First-principles data

Calculations on CaZrTa2O8 [C2] (-0.5% biaxial strain in the (100) plane) with GGA-PBEsol yield a hole effective mass (harmonic mean over directions) of 1.931 m₀, an E<sub>strain</sub> of 0.748 meV atom⁻¹ and a half-trace of the in-plane stress tensor (compression negative) of -1.753 GPa.
Calculations on SnWO5 [Cm] with r²SCAN (remark: doubtful) yield a hole effective mass (harmonic mean over directions) of 5.490 m₀.
Calculations on tetragonal Cu<sub>2</sub>ZnHfS<sub>4</sub> [I-4, no. 82] (under uniaxial strain of +2% in the [110] direction, other dimensions fixed) with GGA-PBEsol (remark: doubtful) yield a hole effective mass (harmonic mean over directions) of 0.781 m₀.
Calculations on trigonal InAl<sub>4</sub>BN<sub>6</sub> [P3m1, no. 156] with GGA-PBE yield a hole effective mass (harmonic mean over directions) of 0.787 m₀.
Calculations on orthorhombic GeSi<sub>2</sub>O<sub>6</sub> [C222, no. 21] with LDA (remark: doubtful) yield a hole effective mass (harmonic mean over directions) of 3.061 m₀.
With r²SCAN, we obtain for rhombohedral ordered GaP<sub>0.8</sub>As<sub>0.2</sub> [R3m, no. 160] a hole effective mass (harmonic mean over directions) of 0.233 m₀.
With PBE+D3(BJ), we obtain for monoclinic TiPtS<sub>4</sub> [P2/m, no. 10] (remark: doubtful: the gap is so narrow that the bands may be inverted) a hole effective mass (harmonic mean over directions) of 0.431 m₀.
With PBE+D3(BJ), we obtain for hexagonal AlB<sub>5</sub>As<sub>6</sub> [P-6m2, no. 187] a hole effective mass (harmonic mean over directions) of 0.488 m₀.
With BLYP+D3, we obtain for orthorhombic ordered Mg<sub>0.25</sub>Zn<sub>0.75</sub>O [Pmm2, no. 25] (-0.75% (001) biaxial strain) (remark: doubtful) a hole effective mass (harmonic mean over directions) of 0.632 m₀.
Calculations on InGa5N6 [Cm] with GLLB-SC yield a hole effective mass (harmonic mean over directions) of 0.525 m₀.
Calculations on tetragonal ordered MgHf<sub>0.5</sub>Ti<sub>0.5</sub>O<sub>3</sub> [P4/mmm, no. 123] with GGA-PBEsol (remark: doubtful) yield a hole effective mass (harmonic mean over directions) of 1.611 m₀.
With GGA-PBEsol, we obtain for orthorhombic Sr<sub>2</sub>BiTaO<sub>6</sub> [Amm2, no. 38] (remark: doubtful) a hole effective mass (harmonic mean over directions) of 2.142 m₀.
Calculations on hexagonal lanthana [P-3m1, no. 164] (uniaxially strained by -1% along [0001]) with PBE+D3(BJ) (remark: doubtful) yield a hole effective mass (harmonic mean over directions) of 1.855 m₀.
With GGA-PBEsol, we obtain for orthorhombic LaYAl<sub>2</sub>O<sub>6</sub> [Imm2, no. 44] (remark: doubtful) a hole effective mass (harmonic mean over directions) of 1.031 m₀.
With GGA-PBE, we obtain for MgZn3Se4 [P3m1] a hole effective mass (harmonic mean over directions) of 0.290 m₀.
With PBE+D3(BJ), we obtain for trigonal Sr<sub>3</sub>SiSe [P3m1, no. 156] (pressurized to 4 GPa) (remark: doubtful) a hole effective mass (harmonic mean over directions) of 0.345 m₀.
With PBE+D4, we obtain for rhombohedral ordered AlP<sub>0.5</sub>As<sub>0.5</sub> [R3m, no. 160] a hole effective mass (harmonic mean over directions) of 0.290 m₀, a Voigt–Reuss–Hill shear modulus of 44.95 GPa, a VRH-averaged elastic modulus E of 113.6 GPa, an elastic stiffness c11 of 148.9 GPa and an elastic stiffness c12 of 50.28 GPa.
Calculations on a 2D sheet of ordered Hf<sub>0.5</sub>Zr<sub>0.5</sub>Se<sub>0.75</sub>S<sub>1.25</sub> (biaxially strained in plane by +1.5%) with GGA-PBE yield a hole effective mass (harmonic mean over directions) of 0.222 m₀, an E<sub>strain</sub> of 4.316 meV atom⁻¹ and an average in-plane stress σ<sub>2D</sub> (+ tensile, − compressive) of 1.234 N/m.
With GGA-PBEsol, we obtain for orthorhombic SrZrO<sub>3</sub> (SZO) [Amm2, no. 38] (remark: doubtful) a hole effective mass (harmonic mean over directions) of 1.276 m₀.
Calculations on a nanosheet of VReS4 (isotropic in-plane strain of +1%) with GGA-PBEsol yield a hole effective mass (harmonic mean over directions) of 3.480 m₀, an E<sub>strain</sub> of 2.466 meV atom⁻¹ and an average in-plane stress σ<sub>2D</sub> (+ tensile, − compressive) of 1.631 N/m.
Calculations on beta-cuprous aluminate (+2% (010) biaxial strain) with GGA-PBEsol (remark: doubtful) yield a hole effective mass (harmonic mean over directions) of 8.486 m₀. In experiments on unstrained CuAlO2 (delafossite 3R, R-3m), the hole mass is 0.9 m_e (single crystal, in the basal plane, 300 K, ARPES).
Calculations on monoclinic GeSiN<sub>2</sub>O [Cc, no. 9] (uniaxially strained by +1% along [010]) with GGA-PBEsol (remark: doubtful) yield a hole effective mass (harmonic mean over directions) of 4.794 m₀.
With GGA-PBEsol, we obtain for monoclinic ordered Hf<sub>0.25</sub>Zr<sub>0.25</sub>Ti<sub>0.5</sub>O<sub>2</sub> [Pm, no. 6] (remark: doubtful) a hole effective mass (harmonic mean over directions) of 1.683 m₀.
With GGA-PBEsol, we obtain for rhombohedral Zn<sub>3</sub>InGaO<sub>6</sub> [R3m, no. 160] a hole effective mass (harmonic mean over directions) of 0.909 m₀.
With GGA-PBEsol, we obtain for rhombohedral ScY<sub>2</sub>AlO<sub>6</sub> [R3, no. 146] a hole effective mass (harmonic mean over directions) of 1.711 m₀.
Calculations on cubic perovskite BTO with WC (remark: doubtful) yield a hole effective mass (harmonic mean over directions) of 1.151 m₀.
Calculations on HfTi3O8 [C2/m] (+0.75% shear strain between [100] and [010]) with optB88-vdW yield a hole effective mass (harmonic mean over directions) of 2.471 m₀, an E<sub>strain</sub> of 0.219 meV atom⁻¹ and a shearing stress of 0.843 GPa.
Calculations on orthorhombic Pb<sub>3</sub>HfTi<sub>2</sub>O<sub>9</sub> [Cmmm, no. 65] with PBEsol+U (remark: doubtful) yield a hole effective mass (harmonic mean over directions) of 0.457 m₀.
With r2SCAN+D3(BJ), we obtain for tetragonal ordered Ga<sub>0.25</sub>Al<sub>0.75</sub>P<sub>0.5</sub>Sb<sub>0.5</sub> [P-4m2, no. 115] (+3% (001) biaxial strain) a hole effective mass (harmonic mean over directions) of 0.240 m₀, an E<sub>strain</sub> of 14.39 meV atom⁻¹ and a half-trace of the in-plane stress tensor (compression negative) of 3.071 GPa.
With GGA-PBEsol, we obtain for cubic Ba<sub>2</sub>FeTaO<sub>6</sub> (barium iron tantalate) [Fm-3m, no. 225] (remark: doubtful: the gap is so narrow that the bands may be inverted) a hole effective mass (harmonic mean over directions) of 0.693 m₀.
With GGA-PBE, we obtain for MgZn4O5 [R3m] (-1.5% biaxial strain in the (0001) plane) a hole effective mass (harmonic mean over directions) of 0.574 m₀, an E<sub>strain</sub> of 4.458 meV atom⁻¹ and a half-trace of the in-plane stress tensor (compression negative) of -3.671 GPa.
With GGA-PBEsol, we obtain for SnSi4C5 [R3m] (+1.5% biaxial strain in the (0001) plane) a hole effective mass (harmonic mean over directions) of 0.614 m₀, an E<sub>strain</sub> of 7.703 meV atom⁻¹ and a half-trace of the in-plane stress tensor (compression negative) of 7.122 GPa.